Formula & Space group & System & Method & Remark & Result & experiment \\
\hline
BaPbZr2O6 & Pmm2 & - & PW91 & - & average volume per atom 15.1 A^3/atom & - \\
Ge (germanium) & I4/mmm & - & SevenNet-0 (machine-learned potential) & without LO-TO splitting & top zone-centre optical mode 228 1/cm & Ge (diamond type, Fd-3m): highest zone-centre phonon 301 cm⁻¹ (Raman scattering) \\
KO3Br & R3m & - & PBEsol+D3 & doubtful: it relaxed to a cell whose proportions differ from the given one's by over 8% & average volume per atom 15.8 A^3/atom & volume 16.95 Å³/atom (diffraction) \\
zinc-blende SiGe & - & -1% strain applied along the [111] axis & Tersoff (force field) & - & strain energy E_s 1.104 meV/atom; axial stress under uniaxial loading (tensile positive) -1.665 GPa & - \\
MgZnPI & P3m1 & (0001) plane strained biaxially by +1.6% & LDA & - & calculated direct gap E_g,dir 0.630 eV & - \\
NbSSe & - & sheet, +3% uniaxial strain in its plane, at right angles to a shortest lattice vector & PBE & - & electronic density of states near the Fermi level (within about 0.2 eV) 0.916 states/eV per atom; strain energy E_s 8.244 meV/atom; σ_2D (uniaxial, tensile positive) 2.511 N/m & - \\
MgCuSn2H6 & Amm2 & - & rev-vdW-DF2 & - & electronic density of states near the Fermi level (within about 0.2 eV) 0.142 states/eV per atom & - \\
LaZnSn & Ima2 & +1.6% strain applied along the [010] axis & PET-MAD-S 1.6 (machine-learned potential) & doubtful: it relaxed to a cell whose proportions differ from the given one's by over 8% & average volume per atom 26.5 A^3/atom & - \\
D022 tantalum trialuminide & - & at 4 GPa & PBEsol & - & electronic density of states near the Fermi level (within about 0.2 eV) 0.149 states/eV per atom; directionally averaged bare plasma frequency 2.002 eV; ω_p (basal plane) 1.962 eV; Drude plasma frequency for light polarized along c 2.078 eV; orientation-averaged ρλ product 50.45 10⁻¹⁶ Ω m²; product of resistivity and electron mean free path in the ab plane 56.48 10⁻¹⁶ Ω m² & - \\
As2SeS2 & - & 2D sheet & MS2 & - & VBM depth below vacuum 5.98 eV & - \\
Sn2SiGeSe8 & - & 2D sheet, in-plane strain: +2.4%, biaxial & PBE & - & conduction band minimum below the vacuum level 5.74 eV & - \\
WSbBr & P-6m2 & - & LDA & - & electronic density of states near the Fermi level (within about 0.2 eV) 0.766 states/eV per atom & - \\
Pb2MgSe2Te & P-3m1 & - & PBE & - & average volume per atom 28.5 A^3/atom & - \\
In2GaAlAs4 & P3m1 & - & PBE & - & shear modulus (VRH average) 29.91 GPa; E_VRH 75.89 GPa; C11 96.38 GPa; C12 37.32 GPa; C13 26.69 GPa; C33 117.8 GPa & - \\
FeNiS4 & P2/m & +0.5% strain applied along the [100] axis & MACE-MPA-0 (machine-learned potential) & - & average volume per atom 14.0 A^3/atom & - \\
CdCoO2 & Pmc21 & spins alternating (001) planes & PBE & doubtful & electronic density of states near the Fermi level (within about 0.4 eV) 0.408 states/eV per atom & - \\
Pb2NbZrO6 & P4/mmm & (001) plane strained biaxially by -1% & CHGNet 0.3.0 (machine-learned potential) & - & strain energy E_s 2.643 meV/atom; half-trace of the in-plane stress tensor (compression negative) -2.878 GPa & - \\
Ge2Si & I-4m2 & (110) plane strained biaxially by +2% & r2SCAN & - & hole effective mass m_h* harmonically averaged over directions 0.105 mₑ; strain energy E_s 7.727 meV/atom; half-trace of the in-plane stress tensor (compression negative) 2.905 GPa & - \\
ScCl3 (scandium chloride) & R-3 & (0001) plane strained biaxially by +3% & PET-OMat-S+D3(BJ) (machine-learned potential) & - & lowest optical-branch frequency at the BZ center (negative for an imaginary mode) 74.72 1/cm & - \\
TiN (titanium nitride) & - & - & PBE & - & E_form -1.70 eV/atom & formation enthalpy -334 kJ/mol \\
Al2PAs & R3m & (0001) plane strained biaxially by -2.4% & PET-OMat-S+D3(BJ) (machine-learned potential) & - & average volume per atom 20.7 A^3/atom & - \\
La2Co2O3Se2 & I4/mmm & non-spin-polarized & LDA & doubtful: it includes the strain energy of another functional's geometry & energy relative to the ferromagnetically initialized state -182.0 meV per Co atom & - \\
CdAs2O6 & P-31m & - & PET-OMat-S (machine-learned potential) & without LO-TO splitting & top zone-centre optical mode 705 1/cm & - \\
LiTl2FeF6 & Fm-3m & - & PBE+U & - & largest on-site spin moment 4.420 μB & - \\
In3AlSb4 & Amm2 & - & PBE & - & unit-cell edge length a 4.618 Å; b-axis lattice constant 9.244 Å; c-axis lattice parameter 13.06 Å; ρ 5.113 g/cm3; mean nearest-neighbour distance 2.787 Å & - \\
Cd4Se3Te & R-3m & - & PBE & - & calculated bandgap 0.00 eV & - \\
Na3PS4 (sodium thiophosphate) & P-421c & - & LDA & - & static relative permittivity 9.7 & - \\
Ge3Sn & P-4m2 & - & GFN1-xTB (tight binding) & - & average volume per atom 26.1 A^3/atom & - \\
Pd (palladium) & - & - & r2SCAN & - & electronic density of states near the Fermi level (within about 0.2 eV) 2.073 states/eV per atom; Fermi velocity averaged over the Fermi surface 2.919 10⁵ m/s; directionally averaged bare plasma frequency 7.285 eV; orientation-averaged ρλ product 4.452 10⁻¹⁶ Ω m² & plasma energy 5.46 eV (Drude fit by eye to infrared optical constants) \\
Zr3Nb3C2N4 & P4mm & - & PET-MAD-S 1.6 (machine-learned potential) & - & E_form -1.40 eV/atom & - \\
γ-tungsten trioxide & - & - & PBE & doubtful & hole effective mass m_h* harmonically averaged over directions 1.651 mₑ & - \\
NaAgS & I4/mmm & - & MACE-MPA-0 (machine-learned potential) & - & average volume per atom 28.2 A^3/atom & - \\